DFT results

Ag5In [C2/m]
functional: DFT-PBEsol
volume: 17.4 Å³ per atom

Ti2TaAlC2 [P6_3mc, no. 186]
functional: rev-vdW-DF2
volume: 12.8 Å³ per atom

γ-H2CdO2, +1% (001) biaxial strain
functional: DFT-PBEsol
volume: 9.9 Å³ per atom
experiment: unstrained H2CdO2 (Cm): volume 9.85 Å³/atom (diffraction)

Ta5Pt [C2/m, no. 12], -0.75% (100) biaxial strain
functional: N12
volume: 17.0 Å³ per atom

MgHfFe4 [F-43m, no. 216]
functional: DFT-PBEsol
volume: 13.0 Å³ per atom

Zr5TaC2N4 [P-6m2, no. 187]
functional: DFT-r2SCAN
volume: 12.1 Å³ per atom

Zr3SnH [Pm-3m, no. 221]
functional: BEEF-vdW
volume: 18.1 Å³ per atom

Zn3PbTe4 [P-43m, no. 215]
functional: TPSS
volume: 33.3 Å³ per atom

MoPd4 [I4/m, no. 87], +1% (001) biaxial strain
functional: SevenNet-l3i5 (machine-learned potential)
volume: 15.2 Å³ per atom

ZnCdGe2P3As [P1, no. 1]
functional: DFT-PBEsol
volume: 21.5 Å³ per atom

CsCl-type RhMg [Pm-3m]
functional: DFT-PBEsol
volume: 14.7 Å³ per atom
experiment: volume 14.88 Å³/atom (diffraction)

GaPO2S2 [P1, no. 1]
functional: DFT-r2SCAN
volume: 19.2 Å³ per atom

Y3RuAl3Sn2 [P-62m, no. 189]
functional: MACE-MPA-0 (machine-learned potential)
volume: 22.1 Å³ per atom

B2NSb [R3m, no. 160]
functional: DFT-HSE06
volume: 11.9 Å³ per atom

TiCoSi [P4/nmm, no. 129]
functional: OFR2
volume: 13.0 Å³ per atom

MgGaAlSeS2Te [P1, no. 1]
functional: DFT-PBEsol
volume: 24.9 Å³ per atom

WSn [P6/mmm, no. 191]
functional: PET-OMat-S (machine-learned potential)
volume: 21.7 Å³ per atom

Ca2PtGaO6 [R-3, no. 148]
functional: DFT-HSE06
volume: 11.2 Å³ per atom

cubic perovskite calcium ferrate(IV) [Pm-3m, no. 221]
functional: DFT-r2SCAN
volume: 10.5 Å³ per atom

Rb2K2Na4Se3S [I4mm, no. 107]
functional: DFT-r2SCAN
volume: 29.3 Å³ per atom

SrGa3Si [I4mm]
functional: DFT-r2SCAN
remark: doubtful: two programs disagree under PBEsol
volume: 20.7 Å³ per atom

RbVOBrCl3 [P1, no. 1]
functional: DFT-PBEsol
volume: 26.2 Å³ per atom

Ca8SnGeP2 [I4/mmm], at 2 GPa
functional: r2SCAN+SOC
volume: 28.3 Å³ per atom

HfCu3Se4 [P-43m]
functional: r2SCAN+SOC
volume: 23.0 Å³ per atom